Calculated properties

AuIn2 in Pnma, no. 62, (010) biaxial strain, ε = -2%; PET-MAD-S 1.6 (machine-learned potential); volume 22.3 Å³ per atom; vs lab value: unstrained AuIn2 (Fm-3m): volume 22.91 Å³/atom (diffraction)
PdSnU in P6/mmm, no. 191; optB86b-vdW; volume 20.4 Å³ per atom
HfO6Pd2 in P-31m, no. 162; MACE-MPA-0+D3(BJ) (machine-learned potential); volume 11.4 Å³ per atom
Sc2HfZr3Al6 in C2; PBEsol (remark: doubtful: it relaxed to a cell whose proportions differ from the given one's by over 8%); volume 18.7 Å³ per atom
Chevrel-phase Mo3S4; MACE-MPA-0 (machine-learned potential); volume 19.5 Å³ per atom; vs lab value: volume 18.99 Å³/atom (diffraction)
Hf3Rh4Si4Ti in Cm, no. 8; r²SCAN; volume 15.3 Å³ per atom
V5Pd in C2/m, -1.5% biaxial strain in the (001) plane; PET-OMAD-S (machine-learned potential); volume 13.0 Å³ per atom
Li2MnS4Sn in Pc, no. 7; PBEsol; volume 21.6 Å³ per atom
BaGeNa2SSe3 in P1, no. 1; PET-OMAD-S (machine-learned potential); volume 25.3 Å³ per atom
Pd2Zn3 in P-3m1, no. 164, (0001) biaxial strain, ε = +1%; PBEsol; volume 15.8 Å³ per atom
GeSe3Sn2 in C2/c, no. 15; SevenNet-0 (machine-learned potential); volume 26.7 Å³ per atom
Au2Nb3V in P1, no. 1; r²SCAN; volume 16.9 Å³ per atom